{"formula": "ZrPo", "sg": "P63/mmc", "case": "+0.5% uniaxial strain along [1-100]", "xc": "HSE06", "volume per atom [A^3/atom]": 25.6, "measured": "unstrained ZrPo (P63/mmc): volume 24.30 Å³/atom (diffraction)"}
{"formula": "orthorhombic manganese molybdenum arsenide (MnMoAs₂)", "sg": "Pmn2₁, no. 31", "case": "+−+− spin arrangement", "xc": "PBEsol", "average distance from each atom to its closest neighbor [Å]": 2.452}
{"formula": "monoclinic ordered In₀.₂₅Al₀.₇₅As₀.₁₂₅P₀.₁₂₅Sb₀.₇₅", "sg": "Cm, no. 8", "case": "-1.5% (001) biaxial strain", "xc": "HSE06", "calculated band-gap energy [eV]": 0.75}
{"formula": "orthorhombic copper oxide (CuO)", "sg": "Cmce, no. 64", "xc": "LDA", "average DOS within approximately ±0.2 eV of the Fermi level [states/eV per atom]": 0.826}
{"formula": "monoclinic CCl₃F₃Si", "sg": "C2/m, no. 12", "case": "+0.8% uniaxial deformation along [100]", "xc": "r²SCAN+D3(BJ)", "me* [mₑ]": 2.09}
{"formula": "cubic Pt-Ni compound Pt₇Ni", "sg": "Fm-3m, no. 225", "case": "-3% uniaxial deformation along [111]", "xc": "PBEsol+DMFT", "largest lasting magnetic moment of any d shell in the paramagnetic regime [Bohr magnetons]": 0.753, "largest equal-time local magnetic moment of any d shell [Bohr magnetons]": 1.059, "quasi-particle mass in units of the bare band mass": 1.279}
{"formula": "monoclinic Fe-Pt-Pd-Ni compound FePtPdNi", "sg": "P2/m, no. 10", "xc": "r2SCAN", "net magnetic moment μ [Bohr magnetons per atom]": 1.16}
{"formula": "MnFePt2Ni4", "sg": "Pmm2", "case": "+0.8% biaxial strain in the (001) plane", "xc": "PBEsol+DMFT", "largest lasting magnetic moment of any d shell in the paramagnetic regime [Bohr magnetons]": 3.618, "largest equal-time local magnetic moment of any d shell [Bohr magnetons]": 3.769}
{"formula": "Y2Au2ZnHg2", "sg": "P-1", "case": "P-1 order with 75% unlike pairs", "xc": "PET-MAD-S 1.6 (machine-learned potential)", "Debye temperature from elastic constants [K]": 174.1}
{"formula": "chalcopyrite ZnSiAs2", "sg": "I-42d", "case": "-3.6% biaxial strain in the (110) plane", "xc": "GW (G0W0 from HSE06)", "calculated band-gap energy [eV]": 1.36, "measured": "unstrained ZnSiAs2 (chalcopyrite, I-42d): band gap 1.7 eV (298 K)"}
{"formula": "TlF", "sg": "Pbcm", "xc": "LDA", "remark": "doubtful: it includes the strain energy of another functional's geometry", "E_form [eV atom⁻¹]": -1.79, "measured": "formation enthalpy -325 kJ/mol (298 K)"}
{"formula": "orthorhombic magnesium cadmium zinc selenide (MgCdZnSe₃)", "sg": "Imm2, no. 44", "xc": "PBEsol", "me* [mₑ]": 0.11}
{"formula": "rhombohedral rhenium boride (ReB₃)", "sg": "R-3m, no. 166", "case": "-3% (0001) biaxial strain", "xc": "r2SCAN", "cell parameter a [Å]": 5.021, "lattice parameter c [Å]": 9.644, "ρ [g/cm³]": 10.35, "average distance from each atom to its closest neighbor [Å]": 1.799, "shortest B–X distance (X in the first shell) [Å]": 1.655, "maximum first-shell B–neighbour separation r_max [Å]": 1.712}
{"formula": "Y4FeNi3", "sg": "I4/mmm", "xc": "HSE06", "average DOS within approximately ±0.4 eV of the Fermi level [states/eV per atom]": 0.533}
{"formula": "Ba2CuB2O6", "sg": "R-3m", "xc": "PBEsol", "volume per atom [A^3/atom]": 12.1, "measured": "Ba2CuB2O6 (Pnma): volume 14.30 Å³/atom (diffraction)"}
{"formula": "cubic Be-Zr-Ir-Al compound BeZrIrAl", "sg": "F-43m, no. 216", "xc": "PBEsol", "volume per atom [A^3/atom]": 14.7}